DFT results

Formula; Symmetry; Case; Method; Remark; Result; observed
In4Al3P3As4; R3m; +0.5% biaxial strain in the (0001) plane; GFN1-xTB (tight binding); -; average volume per atom 24.6 Å³ per atom; -
fluorite-type silica; -; -; LDA; -; average volume per atom 7.8 Å³ per atom; SiO2 (P3221): volume = 12.57 Å³/atom (diffraction)
Mo4S7Se; P3m1; -; PBE+D3(BJ); -; formation energy from the elements -0.96 eV atom⁻¹; -
Pb₄SSe₃; Pmm2; -; LDA; doubtful: the gap is so narrow that the bands may be inverted; hole effective mass (harmonic mean over directions) 0.104 m_0; -
MoTaNb₂P₄; P6̄m2; -; PBE; -; "theoretical density 7.806 g/cc; mean NN distance 2.513 Å; cell parameter a 3.302 Å; unit-cell parameter c 26.43 Å; average nearest-neighbor distance at the 6-coordinate Nb site 2.538 Å"; -
TiNi3GeSi3; Pm; -; PET-OMat-S (machine-learned potential); doubtful: it relaxed to a cell whose proportions differ from the given one's by over 8%; formation energy from the elements -0.34 eV atom⁻¹; -
Mg2Cd4S3Se3; P3m1; -; PET-MAD-S 1.6 (machine-learned potential); -; "Hill shear modulus 16.48 GPa; Hill-averaged Young's modulus 44.87 GPa; single-crystal elastic constant C11 77.31 GPa; single-crystal elastic constant C12 45.91 GPa; single-crystal elastic constant C13 38.35 GPa; single-crystal elastic constant C33 85.84 GPa"; -
Pd₈CoFe₃; P2/m; -; LDA; -; average volume per atom 13.3 Å³ per atom; -
Al₂Ga₂CdMgO₈; Imm2; uniaxial strain ε = -1% along [100]; HSE06@PBE; -; computed bandgap 4.46 eV; -
Si₆C₅Ge; Cm; at 12 GPa; PBE; -; "longest center-to-vertex distance in the Ge coordination polyhedron 2.226 Å; relative volume variation -6.096 %"; -
VCrB7C; Pm; +2.25% biaxial strain in the (001) plane; WC; -; computed bandgap 0.00 eV; -
Ni3Si2; P-6m2; -; PET-OMat-S (machine-learned potential); -; average volume per atom 12.0 Å³ per atom; -
GeSb₂Se₂Te₂; -; 2D sheet; PBE; doubtful; ionisation energy 4.37 eV; -
ScGa₂InN₄; P3m1; uniaxial strain ε = -1% along [0001]; CHGNet 0.3.0 (machine-learned potential); -; "energy difference ΔE with respect to the unstrained lattice 0.682 meV atom⁻¹; applied uniaxial stress (σ > 0 for tension) -1.442 GPa"; -
cubic aluminum antimonide; -; biaxially strained by -2.4% in the (001) plane; HSE06@PBE; -; computed E_g^dir 2.086 eV; unstrained AlSb (zincblende, F-43m): smallest direct gap = 2.3 eV (295 K, critical point E0, electroreflectance)
VTiHfN₃; P3̄m1; P3̄m1 ordered phase, 0% dissimilar pairs; PBE; -; DOS within ~0.4 eV of E_F 0.534 states/eV per atom; -